First-principles data

compound	symmetry	case	method	remark	result	lab value
potassium thallium titanium fluoride (KTlTiF6)	#156	-	SevenNet-0 (machine-learned potential)	-	formation energy -3.00 eV/atom	-
(10-11)-oriented Ge1 Sb2 Te4 surface	#166	thickness t = 3.7 Å	DFT (PBEsol)	-	density of states within about 0.2 eV of the Fermi level 0.526 states/eV per atom	-
stishovite (SiO2)	-	neutral point defect V_O, 24-atom supercell at +1.5% (001) epitaxial strain	r2SCAN0	-	calculated widest gap near the Fermi level 5.938 eV; calculated gap between filled and empty levels 5.938 eV	undoped SiO2 (P42/mnm): optical gap 8.75 eV (single crystal, 290 K, optical absorption threshold)
hafnium zirconium oxide (HfZrO4)	#4	-	DFT (PBEsol)	-	lattice constant a 5.034 Å; lattice constant b 5.055 Å; lattice constant c 5.240 Å; density 8.311 g/cm³; mean distance to the nearest neighbour 2.064 Å; β of the conventional cell 90.02 °	-
indium aluminum phosphide (InAlP2)	#156	(11-20) facet, thickness t = 10.0 Å	PET-OMat-S (machine-learned potential)	-	surface energy 0.60 J/m2	-
(100)-oriented intermetallic CaMn2Pb2 surface	#139	thickness t = 6.8 Å	DFT (PBE)	not the ground state	surface energy 0.76 J/m2	-
sodium oxide (NaO)	#157	point defect P_O (site 1 of 2), 1 out of 18	r2SCAN meta-GGA	-	net spin moment of the cell 1 μB; largest spin moment on one atom 0.280 μB	-
Nb2O5	Pmmn	(010) surface, 6.4 Å film	DFT (PBE)	-	electron affinity 3.87 eV	Nb2O5 (phase not stated): electron affinity 4.25 eV (from conduction band minimum versus vacuum)